Calculated properties

pyrite-type PtBi2 [Pa-3, No. 205] by DFT (r2SCAN) => ΔHf -0.27 eV atom⁻¹
LiVSiO4 [Pnma], (101) surface by DFT (r2SCAN) => surface energy γ 1.22 J/m2
rhombohedral Mg3Cd(O2)F6 (0001) [R-3, No. 148] by r²SCAN+rVV10 => surface energy γ 1.01 J/m2
Na2Sc5S6 [R-3m] by r²SCAN+rVV10 => B0 55 GPa
orthorhombic perovskite NaZnF3 by hybrid DFT (HSE06) => volume per atom 11.9 Å^3/atom [experiment: volume = 11.72 Å³/atom (293 K, diffraction)]
cubic AuIn (100) [Fm-3m, No. 225] by DFT (r2SCAN) => surface energy γ 0.43 J/m2
monoclinic FeCo2Ge4 [C2/m, No. 12] by DFT (r2SCAN) => magnetization M 0.00 Bohr magnetons per atom
V9CoAl2 [P-3c1] by DFT (r2SCAN) (remark: the magnetic order is undecided) => highest magnetic moment on any atom 0.59 μB, μ0M 0.05 T, absolute spin polarisation at the Fermi level 10 %, E(lowest non-FM order) − E(FM) 3 meV per magnetic atom
tetragonal AcNiC2 (110) [P4_1, No. 76], spin-restricted by DFT (r2SCAN) => electron work function 2.43 eV
hexagonal Hf3Ti5V [P-62m, No. 189] by DFT (r2SCAN) => magnetization M 0.09 Bohr magnetons per atom
cubic Sr6SnO8 [Fm-3m, No. 225] by hybrid DFT (HSE06) => volume per atom 17.3 Å^3/atom
cubic WC, spin-restricted by DFT (r2SCAN) => density ρ 15.64 g/cm³, crystal binding energy relative to isolated atoms 7.48 eV atom⁻¹, electronic density of states at the Fermi level N(EF) 0.498 per eV per atom [experiment: WC (P-6m2): density = 15.8 g/cm³ (ceramic, sintered), cohesive energy = 376 kcal/mol]